First-principles data

BaZn₂Bi₂ (P3̄m1, trigonal); BEEF-vdW; density of electronic states g(E) within roughly 0.4 eV on either side of the Fermi level 0.116 states/eV per atom
FePt₄Pd₄(110) slab (I4/mmm, tetragonal), thickness t = 17.4 Å; optPBE-vdW; density of electronic states g(E) within roughly 0.2 eV on either side of the Fermi level 1.126 states/eV per atom; spin polarisation of the electronic states near the Fermi level -8.89 %; largest atomic spin magnetic moment 3.222 μB
Hf₂Ge₃SiN₈ (Cm, monoclinic), In incorporated on the Ge sublattice (InGe) (3-fold site), 1 out of 6; r²SCAN; total magnetization of the cell 0.938 μB; largest atomic spin magnetic moment 0.131 μB
Ag₂CuAl₉ (P3̄, trigonal); HSE06; density of electronic states g(E) within roughly 0.4 eV on either side of the Fermi level 0.303 states/eV per atom
KLaTi2O6 (C2/m); LDA; theoretical largest eigenvalue gap in the neighborhood of the Fermi level 3.430 eV; theoretical occupied-unoccupied gap 3.430 eV
CuBSe₂(010) slab (Pna2₁, orthorhombic), thickness t = 7.3 Å; HSE06; average distance from each atom to its closest neighbor 2.087 angstrom; distance between the top and bottom atomic planes of the slab 6.550 angstrom; smallest interatomic separation 1.913 angstrom
Ta₂VMo₃(101) slab (P4/mmm, tetragonal), thickness t = 9.0 Å; HSEsol; E_vac − E_F 3.80 eV
Ge₄Si₃ (I4̄m2, tetragonal), neutral Si vacancy (VSi) (site 3 of 3), Si-rich limit, 28-atom supercell; PET-OMAD-S (machine-learned potential); defect formation energy 2.54 eV
SrIr6SiAs3 (P-6m2), neutral Ir-on-As antisite, 33-atom cell; PBEsol; density of electronic states g(E) within roughly 0.4 eV on either side of the Fermi level 0.516 states/eV per atom
V, film with its surfaces parallel to the (0001) planes, ≈11 Å thick, V → Ti substitution at the outermost V sites; HSE06; density of electronic states g(E) within roughly 0.2 eV on either side of the Fermi level 1.056 states/eV per atom
ZrRhZnIn (F4̄3m, cubic); r²SCAN; enthalpy of formation -0.55 eV atom⁻¹
YSc₂ZrSb₂(100) slab (I4mm, tetragonal), thickness t = 4.2 Å; PBEsol; E_vac − E_F 3.43 eV
Ag₂S₂O₇ (P1̄, triclinic), Cu incorporated on the Ag sublattice (CuAg) (5-fold site), 1 out of 8; PBEsol; unit-cell parameter a 6.660 angstrom; lattice constant b 7.013 angstrom; lattice parameter c 7.136 angstrom; mean dopant–neighbour distance over the 5 closest atoms 2.366 angstrom; ΔV/V (per-atom volumes) 0.639 %
epsilon-CoSi, Nb incorporated on the Co sublattice (NbCo), 1 out of 16; r²SCAN; substitutional energy 2.66 eV
UAs₂ (Pnma, orthorhombic); r²SCAN; density of electronic states g(E) within roughly 0.4 eV on either side of the Fermi level 0.722 states/eV per atom; spin polarisation of the electronic states near the Fermi level 82.17 %; largest atomic spin magnetic moment 2.042 μB; vs observed: UAs2 (P4/nmm): ordered moment = 1.61 μB (for U)
Y₃Co(001) slab (Pnma, orthorhombic), thickness t = 15.4 Å; r²SCAN; average distance from each atom to its closest neighbor 2.632 angstrom; distance between the top and bottom atomic planes of the slab 13.87 angstrom; smallest interatomic separation 2.480 angstrom
CaF2 (Fm-3m), (311) surface, 9.8 Å film; HISS; ionization potential 9.79 eV; vs observed: CaF2 (Fm-3m): ionisation energy = 11.96 eV (printed as work function, counted from valence band top)
TaNb3C2 (Pmn21), (100) surface, 9.2 Å film; HSE06 (remark: doubtful: it includes the strain energy of another functional's geometry); E_surf 3.51 J/m^2
BaMgPdZn (R3m, rhombohedral), Cd incorporated on the Mg sublattice (CdMg), 1 out of 8; PET-MAD-S 1.6 (machine-learned potential); substitutional energy 0.03 eV
Sc₄SnC₂Se (P6̄m2, hexagonal), neutral Sc vacancy (VSc) (site 2 of 2), calculated in a cell of 32 atoms; LDA; density of electronic states g(E) within roughly 0.4 eV on either side of the Fermi level 0.335 states/eV per atom
HfZrTiSe6 (Cm); HSE06+D3; average bond length from Zr to its 6 closest atoms 2.670 angstrom; average bond length from Hf to its 6 closest atoms 2.650 angstrom
NiAl₂(100) slab (C2/m, monoclinic), thickness t = 12.8 Å; PBEsol; E_vac − E_F 4.46 eV
YPdAs(112̄0) slab (P6₃mc, hexagonal), thickness t = 4.3 Å; r²SCAN; E_surf 1.15 J/m^2
Ga₂BiSbO₈ (Cmmm, orthorhombic); PBEsol (remark: without LO-TO splitting); ω_max(Γ) 727 cm⁻¹